ScGa2AlO6 (R-3, rhombohedral)
functional: GGA-PBEsol
average volume per atom: 10.2 Å³ per atom

Au3Li (Fmmm, orthorhombic)
functional: mBEEF
average volume per atom: 15.8 Å³ per atom
experimental value: Au3Li (Pm-3m): volume 15.68 Å³/atom (diffraction)

Pd9Al2Sn (P-3m1, trigonal)
functional: TM
average volume per atom: 14.9 Å³ per atom

CrB-type ScSi, [010] axis strained uniaxially by -2%
functional: HSE
average volume per atom: 17.7 Å³ per atom

CuSeO3 (P-1, triclinic), external pressure of 8 GPa
functional: SCAN+rVV10
remark: not the ground state
average volume per atom: 10.8 Å³ per atom
experimental value: CuSeO3 (P21/c) at ambient pressure: volume 13.36 Å³/atom (diffraction)

CdCN2 (R-3m, rhombohedral), [11-20] axis strained uniaxially by -1.5%
functional: r2SCAN+rVV10
average volume per atom: 12.9 Å³ per atom
experimental value: unstrained CdCN2 (R-3m): volume 13.10 Å³/atom (diffraction)

Ga4AlP4As (Imm2, orthorhombic), ε_biax = +0.8% in the (010) plane
functional: GGA-PBEsol
average volume per atom: 20.9 Å³ per atom

HfZr2SiC4 (P3m1), +0.75% biaxial strain in the (11-20) plane
functional: GGA-PBEsol
average volume per atom: 14.7 Å³ per atom

Nb2V3Ni (R-3m)
functional: r2SCAN+rVV10
average volume per atom: 14.4 Å³ per atom

VN (P-62m, hexagonal)
functional: SevenNet-0 (machine-learned potential)
average volume per atom: 9.3 Å³ per atom
experimental value: VN (Fm-3m): volume 8.79 Å³/atom (diffraction)

YMnIr2Al (I-4m2)
functional: BEEF-vdW
remark: not the ground state
average volume per atom: 18.2 Å³ per atom

Ca3AsClBr2 (P4/mmm, tetragonal)
functional: GGA-PBEsol
average volume per atom: 27.9 Å³ per atom

Ba4SnP (P4/mmm)
functional: GGA-PBEsol
average volume per atom: 40.9 Å³ per atom

CuGa3Bi2Te2 (P-4m2)
functional: r²SCAN
average volume per atom: 29.7 Å³ per atom

MgLaCu2 (Fm-3m, cubic), ε_biax = +2.4% in the (111) plane
functional: GGA-PBEsol
average volume per atom: 20.1 Å³ per atom

RuPtO4 (Cmmm), -1.2% biaxial strain in the (001) plane
functional: r²SCAN
average volume per atom: 10.5 Å³ per atom

GeSe (R-3m)
functional: r2SCAN+rVV10
average volume per atom: 23.7 Å³ per atom
experimental value: GeSe (Pnma): volume 22.57 Å³/atom (diffraction)

GaSbTeO6 (P312, trigonal)
functional: MACE-MPA-0 (machine-learned potential)
average volume per atom: 15.4 Å³ per atom

BaGeN2 (P4/nmm, tetragonal)
functional: SevenNet-0 (machine-learned potential)
average volume per atom: 15.7 Å³ per atom

Ni3InSnSe2 (R-3m, rhombohedral)
functional: DFT-LDA
average volume per atom: 16.0 Å³ per atom

r-BN, [11-20] axis strained uniaxially by -3%
functional: GFN1-xTB (tight binding)
average volume per atom: 9.1 Å³ per atom
experimental value: unstrained BN (F-43m): volume 5.91 Å³/atom (diffraction)

RbCsPdC2 (P3m1, trigonal)
functional: vdW-DF-cx
average volume per atom: 27.2 Å³ per atom

MgPb3SnS5 (R3m, rhombohedral)
functional: GGA-PBEsol
average volume per atom: 23.7 Å³ per atom

Ti3Ir2NiAl3 (P-62m, hexagonal)
functional: r²SCAN
average volume per atom: 14.7 Å³ per atom